{"formula": "AlSeF", "sg": "C2/m", "xc": "SCAN+rVV10", "calculated E_gap [eV]": 3.91}
{"formula": "BeCdSi2As4", "sg": "I-4", "xc": "GGA-PBEsol", "calculated E_gap [eV]": 1.03}
{"formula": "AlMg2NaSeS3", "sg": "Cm", "case": "under biaxial strain of +2% in the (010) plane, other dimensions fixed", "xc": "CAM-B3LYP", "calculated E_gap [eV]": 6.71}
{"formula": "ordered Ba0.5Sr0.5AlF5", "sg": "C2", "case": "at the lattice parameters of BaSrGa2F10", "xc": "r²SCAN", "calculated E_gap [eV]": 7.38}
{"formula": "ordered Mg0.5Cd0.25Hg0.25Se", "sg": "I-42m", "xc": "HSEsol", "calculated E_gap [eV]": 1.91}
{"formula": "RhZr3Hf3Sb2", "sg": "P-62m", "xc": "HSE", "calculated E_gap [eV]": 0.00}
{"formula": "ordered Cs2SeTe0.5S1.5", "sg": "Cc", "case": "P1 ordered phase, 38% dissimilar pairs", "xc": "GGA-PBEsol", "remark": "doubtful: a label or description may not fit the structure that was computed", "calculated E_gap [eV]": 0.79}
{"formula": "Sn3In2Cu3", "sg": "R-3m", "case": "at the lattice parameters of Ag3In2Sn3", "xc": "HSE", "remark": "doubtful: it relaxed to a cell whose proportions differ from the given one's by over 8%", "calculated E_gap [eV]": 0.00}
{"formula": "Cu5Pt3", "sg": "Cmmm", "xc": "r2SCAN-L", "calculated E_gap [eV]": 0.00}
{"formula": "Sr", "sg": "Im-3m", "case": "under biaxial strain of +1.5% in the (111) plane, other dimensions fixed", "xc": "WC", "calculated E_gap [eV]": 0.00, "expt.": "unstrained Sr (Fm-3m): band gap 0 eV (a metal, no gap)"}
{"formula": "AgAlMo8Nb4Ti2", "sg": "C2/m", "case": "+0.8% uniaxial strain parallel to [100]", "xc": "HSE", "calculated E_gap [eV]": 0.00}
{"formula": "ordered PuIn0.5Ga0.5", "sg": "P4/mmm", "xc": "GGA-PBEsol", "calculated E_gap [eV]": 0.00}